{"formula": "ordered Mg0.5Zn0.5IrGa", "sg": "P-3m1, No. 164", "xc": "r2SCAN+SOC", "V/N [Å^3/atom]": 14}
{"formula": "VCuAl", "sg": "I4mm, No. 107", "xc": "r2SCAN", "V/N [Å^3/atom]": 13}
{"formula": "Cu2O", "sg": "Pn-3m, No. 224", "case": "+1.5% biaxial strain parallel to (111)", "experiment": "unstrained Cu2O (Pn-3m): volume 12.96 Å³/atom (diffraction)", "xc": "rigid-ion Morse (force field)", "V/N [Å^3/atom]": 13}
{"formula": "CaAg2Ge", "sg": "R-3m, No. 166", "xc": "PET-OMAD-S (machine-learned potential)", "V/N [Å^3/atom]": 21}
{"formula": "Au2Ni3", "sg": "I4/mmm", "case": "at 3 GPa", "xc": "PBEsol", "V/N [Å^3/atom]": 13}
{"formula": "Zn2InN", "sg": "R-3m", "xc": "HSE03", "V/N [Å^3/atom]": 15}
{"formula": "scheelite-type ZrGeO4", "case": "-0.75% biaxial strain parallel to (001)", "experiment": "unstrained ZrGeO4 (I41/a): volume 10.41 Å³/atom (diffraction)", "xc": "rigid-ion Morse (force field)", "V/N [Å^3/atom]": 10}
{"formula": "Sr2GeTe2F2", "sg": "P-4m2, No. 115", "xc": "PBEsol", "V/N [Å^3/atom]": 25}
{"formula": "BaMgAl3", "sg": "I-4m2", "xc": "HSE06", "V/N [Å^3/atom]": 25}
{"formula": "ZnPbO3", "sg": "R-3, No. 148", "xc": "optB88-vdW", "V/N [Å^3/atom]": 13}
{"formula": "rock salt TiN", "experiment": "volume 9.49 Å³/atom (diffraction)", "xc": "TPSS", "V/N [Å^3/atom]": 10}
{"formula": "ordered MoSe0.5Te1.5", "sg": "Pm, No. 6", "case": "uniaxial [100] strain of +3%", "xc": "r2SCAN+rVV10", "V/N [Å^3/atom]": 25}
{"formula": "sanmartinite (ZnWO4)", "experiment": "volume 11.07 Å³/atom (293 K, diffraction)", "xc": "HISS", "V/N [Å^3/atom]": 11}
{"formula": "ordered WSi0.75Ge1.25", "sg": "Imm2, No. 44", "case": "P = 10 GPa", "xc": "BEEF-vdW", "V/N [Å^3/atom]": 14}
{"formula": "MnAg2AuS4", "sg": "I-42m, No. 121", "xc": "HSE06", "V/N [Å^3/atom]": 22}
{"formula": "zinc blende BeO", "case": "-1.5% biaxial strain parallel to (001)", "experiment": "unstrained BeO (P63mc): volume 6.90 Å³/atom (diffraction)", "xc": "PBEsol", "V/N [Å^3/atom]": 7}
{"formula": "CsLaTi2O6", "sg": "C2/m, No. 12", "xc": "SevenNet-0 (machine-learned potential)", "V/N [Å^3/atom]": 18}
{"formula": "LaAuPdGe2", "sg": "I-4m2, No. 119", "xc": "MACE-MPA-0 (machine-learned potential)", "V/N [Å^3/atom]": 20}
{"formula": "Hf2ZnNi3Al2", "sg": "P-4m2, No. 115", "xc": "r2SCAN", "V/N [Å^3/atom]": 14}
{"formula": "AlIn2BNP3", "sg": "Cm, No. 8", "xc": "r2SCAN", "V/N [Å^3/atom]": 18}
{"formula": "KMoCl6", "sg": "R-3", "xc": "PBEsol", "V/N [Å^3/atom]": 28}
{"formula": "Pt2AuAg3", "sg": "P4/mmm, No. 123", "case": "P = 3 GPa", "xc": "HSE06", "V/N [Å^3/atom]": 16}
{"formula": "ordered Ti0.5Zr1.5Cu", "sg": "P4mm, No. 99", "xc": "r2SCAN+D3(BJ)", "V/N [Å^3/atom]": 18}
{"formula": "HBr phase III", "case": "P = 1.5 GPa", "experiment": "HBr (Cmc21) at ambient pressure: volume 23.36 Å³/atom (diffraction)", "xc": "rVV10", "V/N [Å^3/atom]": 19}